Calculated properties

| Compound | Symmetry | System | Theory | Calculated smallest direct gap [eV] | expt. |
|---|---|---|---|---|---|
| trigonal H6 Ir1 Pb1 Rb1 | P3m1 | - | DFT-r2SCAN | 2.525 | - |
| rhombohedral Ba4 Br1 H1 N2 | R-3m | (0001) biaxial strain, ε = -0.75% | r2SCANh+SOC | 1.988 | - |
| γ-InSe | R3m | +2.4% biaxial strain in the (0001) plane | DFT (LDA) | 0.351 | unstrained InSe (rhombohedral, R3m): smallest direct gap = 1.35 eV |
| wurtzite beryllium monosulfide | P6_3mc | - | DFT-r2SCAN | 5.638 | - |
| rhombohedral ordered AlP0.25As0.5Sb0.25 | R3m | uniaxial [0001] strain of +3% | DFT-HSE06 | 1.224 | - |
| rhombohedral O3 Si1 Sn1 | R-3 | - | r2SCAN-L | 3.330 | - |
| monoclinic Ba2 Ga2 O5 | C2/m | in the unit cell of Ba2In2O5 | AM05 | 1.637 | - |
| La3NOS2 | C2/m | - | PBE0 | 3.643 | - |
| orthorhombic boron nitride | Fmm2 | - | TASK | 6.128 | BN (hexagonal (h-BN), P63/mmc): smallest direct gap = 6.45 eV (film, doped, 300 K, photocurrent excitation spectroscopy) |
| Cd2HgBe2Se5 | R3m | - | DFT-HSE06 | 1.395 | - |
| rhombohedral perovskite BiAlO3 | - | under +6.75% shear between [1-100] and [11-20] | DFT-HSE06 | 3.791 | - |
| trigonal Mg2 Pb1 S3 | P-3m1 | - | DSH | 2.739 | - |